Computed values

rVV10 gives Br1 Ca2 Cl1 O2 (C2/m) a volume of 20.7 Å³ per atom.

DFT (PBEsol) gives TlScCl2F4 (C2/m) a lowest optical phonon frequency at Γ (imaginary shown as negative) of 59.03 cm-1, a ⟨ε_∞⟩ of 3.219 and a mean long-wavelength refractive index of 1.794.

PET-MAD-S 1.6+D3(BJ) (machine-learned potential) predicts that Br4 Cl2 Hf1 Rb2 (C2/m) has a volume of 31.4 Å³ per atom.

r²SCAN+D3(BJ) predicts that Br6 Cu2 Mo1 (R-3) (+1.2% biaxial strain parallel to (0001)) (remark: without LO-TO splitting) has a highest Γ-point phonon frequency of 221 cm-1.

HLE17 predicts that Hf2 In3 Ir3 Mg3 Zr1 (Imm2) (remark: doubtful) has an average electron effective mass of 0.72 m0.

r²SCAN+D4 predicts that CuAgSe4O10 (P-1) has an orientationally averaged effective hole mass (harmonic average) of 2.602 m0 and a largest atomic spin magnetic moment of 0.610 μ_B.

MACE-MPA-0 (machine-learned potential) predicts that BaMgAu2Al2 (P-3m1) (remark: without LO-TO splitting) has a highest Γ-point phonon frequency of 256 cm-1.

DFT-LDA gives Ge3 Si8 Sn1 (P3m1) an E_f of 0.06 eV atom⁻¹.

LC-ωPBE predicts that BaSrBiAsO6 (R3) has a theoretical VBM–CBM gap of 7.81 eV.

vdW-DF2 gives InSnCu4 (F-43m) (on the lattice of InNbCu4) a theoretical VBM–CBM gap of 0.00 eV.

DFT-LDA gives Cd5SSe4 (R3m) a Debye temperature from elastic constants of 189.1 K.

PET-OMAD-S (machine-learned potential) predicts that YAlO3 (yttrium monoaluminate) (P21/m) has a modulus of rigidity (Hill average) of 58.87 GPa, a Hill Young's modulus E_H of 154.7 GPa, a ν (Hill average) of 0.314, a polycrystalline longitudinal elastic wave velocity v_l of 7.283 km/s, a transverse sound velocity v_t of the polycrystalline aggregate of 3.792 km/s and a Debye temperature from elastic constants of 533.3 K. Experimentally, YAlO3 (Pnma) has a longitudinal speed of sound of 8.13 km/s (at room temperature, from the elastic moduli and density). Experimentally, YAlO3 (perovskite structure, Pnma) has a transverse speed of sound of 4.57 km/s (polycrystal).